First-principles data

- Si2H2S3 (Pnma): HSE06+D3 theoretical band gap 4.47 eV
- ordered CaMg1.5Cd0.5P2 (P-3m1): DFT-HSE06 theoretical band gap 1.83 eV
- CsCuZrSe3 (Cmcm): DFT-HSE06 theoretical band gap 1.01 eV
- TiAl2Si (I-4m2): DFT-r2SCAN theoretical band gap 0.00 eV
- Mg10Mn3O16 (C2/m): r²SCAN+U theoretical band gap 2.74 eV
- RuC53 (F-43m): DFT-HSE06 theoretical band gap 3.79 eV
- Cu2SiS3 (P3_1): DFT-HSE06 theoretical band gap 2.25 eV; vs lab value: Cu2SiS3 (Cc): band gap = 2.56 eV (powder)
- monoclinic GaAlO3: DFT-HSE06 theoretical band gap 5.33 eV; vs lab value: GaAlO3 (alloy, R-3c): band gap = 6.45 eV (film, XPS energy-loss onset)
- Tutton salt K2Zn(SeO4)2·6H2O: DFT-HSE06 theoretical band gap 6.09 eV
- Mg2IrGe (P6_3/mmc): DFT-r2SCAN theoretical band gap 0.00 eV
- Ba3SiO4(O2) (C2/c): DFT-r2SCAN theoretical band gap 4.51 eV
- Cs8Hf2Zr2Ti11GeO35Te (P1): G0W0 with spin-orbit coupling theoretical band gap 4.45 eV
- NiCo3Te8 (P2/m): DFT-r2SCAN theoretical band gap 0.00 eV
- RbK2BiSe3 (P2_13): G0W0 with spin-orbit coupling theoretical band gap 3.38 eV
- CuIn2Al2F15 (P2_1/c): DFT-HSE06 theoretical band gap 3.67 eV
- Li5Mo7N12 (C2/m): DFT-HSE06 theoretical band gap 0.00 eV